Simulation summary

crystal  space group  case  method  remark  result  observed
Au1 Cu1 Sn1  No. 139  (001) facet, slab thickness = 19.4 Å  LDA  -  average DOS within approximately ±0.2 eV of the Fermi level 0.436 states/eV per atom  -
N2 Ti1 W1  No. 164  (10-10) facet, slab thickness = 9.9 Å  PBE  -  mean NN distance 2.056 Å; film thickness measured between the outermost atomic centers 8.413 Å; closest atom–atom distance 1.961 Å  -
Al2 In2 N1 Sb3  No. 35  -  MACE-MPA-0 (machine-learned potential)  doubtful: it relaxed to a cell whose proportions differ from the given one's by over 8%  VRH shear modulus G 15.60 GPa; Hill Young's modulus E<sub>H</sub> 42.66 GPa; maximum phonon frequency at Γ (simulation cell) 536.6 cm⁻¹; energy of mixing ΔE<sub>mix</sub> (reference states: In<sub>4</sub>Sb<sub>3</sub>N and Al<sub>4</sub>Sb<sub>3</sub>N, both in space group P-43m) -10.27 meV per atom  -
orthorhombic ruthenium diboride  -  Au-on-Ru substitution, substitution level 1/8  WC  -  average DOS within approximately ±0.4 eV of the Fermi level 0.356 states/eV per atom  -
Co1 I1 P1  No. 29  2D sheet, 1 monolayer  rev-vdW-DF2  doubtful: the cells may differ in a second way, such as a distortion that only some of them made, so their differences needn't come from the stated change  cleavage energy E<sub>cl</sub> -0.02 J/m²  -
β-bismuth tetratitanate  -  Si-on-Bi substitution, substitution level 1/4  PBE  -  a-axis length 14.93 Å; lattice constant b 3.755 Å; unit cell dimension c 10.28 Å; doped-site bond distance d<sub>avg</sub>, averaged over the 5 nearest neighbours 2.230 Å; change in average atomic volume -0.133 %  -
rock-salt VC  Fm-3m  (001) surface, 4.2 Å film  PBE  -  workfunction 3.93 eV  VC (Fm-3m): work function 3.85 eV (298 K)
Al1 B2 N2 P1  No. 44  (100) facet, slab thickness = 7.7 Å  r2SCAN  -  average DOS within approximately ±0.2 eV of the Fermi level 0.120 states/eV per atom  -
C2 K2 Pt1  No. 164  -  PBEsol  -  computed band-gap energy 0.91 eV  -
zincblende cadmium(II) selenide  -  neutral Se vacancy, in the selenium-rich limit, using a cell of 32 atoms  MACE-MPA-0 (machine-learned potential)  -  defect formation energy 2.81 eV  -
Pt2GeSi  P4mm  neutral Pt-on-Ge antisite, 32-atom cell, from the pure elements  RPBE  doubtful: it includes the strain energy of another functional's geometry  defect formation energy 0.61 eV  -
macedonite (lead titanium oxide)  -  neutral Ti vacancy, 30-atom supercell  PBEsol  -  mean radial shift ⟨Δr⟩ of the defect's first neighbours (negative if inward) 0.301 Å; maximum host-atom displacement 1.233 Å  -
ordered Cs<sub>0.25</sub>Rb<sub>0.75</sub>  No. 225  Sr-on-Cs substitution, substitution level 1/8  PET-OMAD-S (machine-learned potential)  -  substitutional energy 0.43 eV  -
Al1 Mo6 Pt1  No. 200  neutral Pt-on-Al antisite defect, 32-atom supercell  PBEsol  -  mean radial shift ⟨Δr⟩ of the defect's first neighbours (negative if inward) 0.020 Å; maximum host-atom displacement 0.020 Å  -
TiSn2S6  P-3m1  Sb substituting for Ti, 1 in 4  PET-OMat-S+D3(BJ) (machine-learned potential)  -  substitutional energy 2.97 eV  -
Mg5Hg3  P63/mcm  neutral Mg vacancy (5-fold site), 32-atom cell, Mg-rich  SCAN  doubtful: it includes the strain energy of another functional's geometry  defect formation energy 1.51 eV  -
ordered AlP<sub>0.6</sub>Sb<sub>0.4</sub>  No. 119  -  r2SCAN  -  direction-averaged hole mass m<sub>h</sub> (harmonic mean) 0.286 m_0  -
face-centered cubic palladium  -  (111) facet, slab thickness = 6.7 Å  PBE  -  workfunction 5.20 eV  work function 5.67 eV ((111) face, from a review of measurements)
Al1 As1 Ga2 P2  No. 44  -  PBEsol  -  computed band-gap energy 1.39 eV  -
L10 NiFe  P4/mmm  (110) surface, 5.2 Å film  r2SCAN  -  average DOS within approximately ±0.2 eV of the Fermi level 0.802 states/eV per atom; degree of spin polarisation around E<sub>F</sub> -69.93 %; maximum local spin moment 3.187 Bohr magnetons  -
inverse spinel dicadmium stannate  No. 74  -  SevenNet-0 (machine-learned potential)  -  enthalpy of formation -1.36 eV per atom  -
anti-Ruddlesden-Popper Sr<sub>4</sub>Sb<sub>2</sub>O  -  -  PBEsol  -  elastic Debye temperature θ<sub>D</sub> 264.7 K  -
iridium(IV) selenide (IrSe<sub>2</sub>)  No. 205  -  PBEsol  -  computed band-gap energy 0.00 eV  IrSe2 (orthorhombic, Pnma): optical gap 1.0 eV (polycrystal, p-type, approximate value)
As1 Ga1 In2 P2  No. 99  -  PBE  -  computed band-gap energy 0.00 eV  -